First-principles data

PET-OMAD-S (machine-learned potential) run on rock-salt PbSe, +2% biaxial strain in the (111) plane (remark: without LO-TO splitting) finished: highest Γ-point phonon frequency = 54 cm^-1; vs expt.: unstrained PbSe (NaCl type, Fm-3m): zone-centre TO phonon 44 cm⁻¹ (77 K)
PET-MAD-S 1.6 (machine-learned potential) run on ZnO (F-43m) (remark: without LO-TO splitting) finished: highest Γ-point phonon frequency = 390 cm^-1; vs expt.: ZnO (P63mc): highest zone-centre phonon 551.7 cm⁻¹ (single crystal, 10 K, inelastic neutron scattering)